crystal & space group & system & theory & remark & electron affinity χ [eV] & measured \\
\hline
WMoS4 & - & ultrathin sheet & HSE06+D3(BJ)-ATM & - & 3.91 & - \\
Sb4Se3Te3 & C2/m & ultrathin sheet, 2 layers & SCAN & - & 4.64 & - \\
Bi2Te2S & R-3m & sheet, 2 layers & PBE+D3(BJ) & - & 4.53 & - \\
β-tin(IV) nitride(0001) surface & - & 6.9 Å film & DFT (PBE) & - & 4.85 & - \\
AlGaInP3(11-20) surface & P3m1 & 5.9 Å film & DFT (PBE) & - & 4.80 & - \\
MgLiH3(11-20) surface & R3c & 9.9 Å film & PBE+D3 & - & 2.46 & - \\
Mg4H2O5 & P-3m1 & sheet, 2 layers & HSE06@PBE & - & 0.82 & - \\
CdI2-type hafnium diselenide & - & ultrathin sheet, 3 layers & DFT-LDA & - & 5.35 & - \\
SnCdI3Br & Cm & ultrathin sheet, 1 layer & rev-vdW-DF2 & doubtful & 4.24 & - \\
BiSb3Te3Se3 & - & ultrathin sheet & r2SCAN meta-GGA & - & 4.68 & - \\
Sr3P4(010) surface & Fdd2 & 12.9 Å film & r2SCAN meta-GGA & - & 2.20 & - \\
Ge3Si2C(11-20) surface & P3m1 & 7.4 Å film & PBE+D3 & - & 4.60 & - \\
CdPbTe2(11-20) surface & R-3m & 9.0 Å film & DFT (PBEsol) & - & 4.23 & - \\
CsRbSiBrI5 & Imm2 & (010) surface, 4.0 Å film & DFT (PBEsol) & - & 4.48 & - \\
zinc(II) oxide & - & thin film exposing the (100) face, about 11 Å thick & r2SCAN meta-GGA & - & 4.35 & - \\
Zn3SSe2 & P3m1 & (11-20) surface, 4.0 Å film & PBE+D4 & - & 3.38 & - \\
MgPbO2 & P4/nmm & (100) surface, 4.0 Å film & DFT (PBEsol) & - & 2.94 & - \\
zincblende tin carbide(110) surface & F-43m & 5.3 Å film, hydrogen-capped & DFT (PBE) & - & 2.22 & - \\
RbLaO2 & R-3m & (11-20) surface, 5.6 Å film & HSE06@PBE & - & 1.15 & - \\
MgTaNbO6 & P-421m & (100) surface, 4.7 Å film & DFT (PBEsol) & - & 4.96 & - \\
PtSnS4 & - & ultrathin sheet & DFT (PBE) & - & 4.80 & - \\
thallous iodide & - & ultrathin sheet & DFT (PBE) & - & 2.61 & - \\
SiGe(11-20) surface & R-3m & 4.0 Å film, hydrogen-capped & DFT (PBEsol) & - & 3.03 & - \\
palladium disulfide(010) surface & Pbca & 8.4 Å film & DFT (PBEsol) & - & 4.91 & - \\
BeCl2 & P-3m1 & sheet, 4 layers & PBE+D3(BJ) & - & 1.71 & - \\
alpha-germanium monoselenide & Pnma & ultrathin sheet, 3 layers & DFT-LDA & - & 3.93 & GeSe (Pnma): electron affinity 4.27 eV (ionisation energy less the band gap) \\
GaInO3 & R-3 & (0001) surface, 14.1 Å film & DFT (PBE) & - & 4.51 & - \\
Ga3P2As(010) surface & Imm2 & 5.8 Å film & HSE06@PBE & - & 4.76 & - \\
PbMgSSe(11-20) surface & R3m & 8.1 Å film & DFT-LDA & - & 3.64 & - \\
rock-salt YN & Fm-3m & (001) surface, 12.3 Å film & DFT (PBE) & - & 2.99 & - \\
ZnCdMg2O4(110) surface & P4mm & 8.8 Å film & DFT (PBEsol) & - & 3.62 & - \\
zincblende zinc(II) sulfide(110) surface & F-43m & 7.7 Å film & HSE06@PBE & - & 3.40 & electron affinity 3.8 eV ((110) face, photoemission ionisation energy minus band gap) \\